Calculated properties

Q: What does PBE give for a sheet of InTe (+1% biaxial strain in its plane) (remark: without LO-TO splitting)?
A: The top optical phonon is 192 cm-1.

Q: What does PBEsol give for hexagonal MoZrN₂ (space group No. 187)?
A: The density is 8.350 g/cm³, the mean distance to the nearest neighbour is 2.177 Å, the lattice constant a is 2.976 Å, the lattice constant c is 5.578 Å and the mean distance from the Mo site to its 6 nearest neighbours is 2.138 Å.

Q: What does PBE+D3(BJ) give for monoclinic CdHgI₄ (space group No. 12) (remark: doubtful)?
A: The hole mass (harmonic mean over directions) is 0.753 m_e.

Task: estimate the r2SCAN result for a sheet of SnSe2 (+1.2% uniaxial strain in its plane, at right angles to a shortest lattice vector).
Answer: electron affinity 5.4 eV

Q: What does HSE06@PBE give for rhombohedral Ag₂TaNbO₆ (space group No. 148)?
A: The calculated smallest direct gap is 3.526 eV.

Task: estimate the GLLB-SC result for high quartz (SiO₂) (-1% uniaxial strain along [0001]) (remark: doubtful).
Answer: hole mass (harmonic mean over directions) 2.760 m_e

Task: estimate the rev-vdW-DF2 result for InScAsCl (space group R3m) (at 2 GPa).
Answer: change in volume -6.969 %

Task: estimate the PBE result for hexagonal NbCrN₂ (space group No. 187).
Answer: net moment 0.2 μB/atom

Task: estimate the LDA result for AuIn3 (space group C2/m) (remark: doubtful).
Answer: mean Fermi velocity 9.494 10⁵ m/s

Q: What does PBE give for cubic HgInAl (space group No. 216)?
A: The lowest optical phonon at the zone centre (negative if imaginary) is 108.9 cm⁻¹.

Task: estimate the LDA result for monoclinic ZrCl₄ (space group No. 13) (+1.2% uniaxial strain along [100]).
Answer: volume 25 Å³/atom
In experiments on unstrained ZrCl4 (P2/c), the volume is 27.82 Å³/atom (diffraction).

Q: What does PBEsol give for SnCdS2 (space group P4/mmm) (+3% uniaxial strain along [100]) (remark: without LO-TO splitting)?
A: The top optical phonon is 203 cm-1.